Calculated properties

InAuHf2 in #123 by DFT (r2SCAN) => volume 20 A^3/atom
PdRhAs in #216 by DFT (r2SCAN) => volume 16 A^3/atom
La2BeGa2O7 in P-421m by DFT (r2SCAN) => volume 13 A^3/atom
K3SbTe3 in #198 by r2SCAN+rVV10 => volume 39 A^3/atom [measured: volume = 40.09 Å³/atom (diffraction)]
CrCmS3 in #62 by DFT (r2SCAN) => volume 19 A^3/atom
C3H7NNiO7 in #19 by r2SCAN+U+rVV10 => volume 10 A^3/atom [measured: volume = 9.93 Å³/atom (293 K, diffraction)]
NbSr3Ba3O8 in #166 by DFT (r2SCAN) => volume 19 A^3/atom
CoCuLiF6 in #102 by r2SCAN+U => volume 11 A^3/atom
Heusler MnRu2Sb by DFT (r2SCAN) => volume 15 A^3/atom
TlTi2(PO4)3 in R-3c by DFT (r2SCAN) => volume 13 A^3/atom
MnEuLi3N3 in #148 by DFT (r2SCAN) => volume 11 A^3/atom
ScNiRbF6 in #74 by r2SCAN+U => volume 16 A^3/atom
PbC4N6 in #62 by DFT (r2SCAN) => volume 15 A^3/atom [measured: volume = 14.69 Å³/atom (293 K, diffraction)]
FeV2O10P2 in #14 by r2SCAN+U => volume 12 A^3/atom
AgLuBaSe2S in #63 by r2SCAN+rVV10 => volume 25 A^3/atom
Tl2Te3 in #15 by r2SCAN+rVV10 => volume 33 A^3/atom [measured: Tl2Te3 (Cc): volume = 32.91 Å³/atom (diffraction)]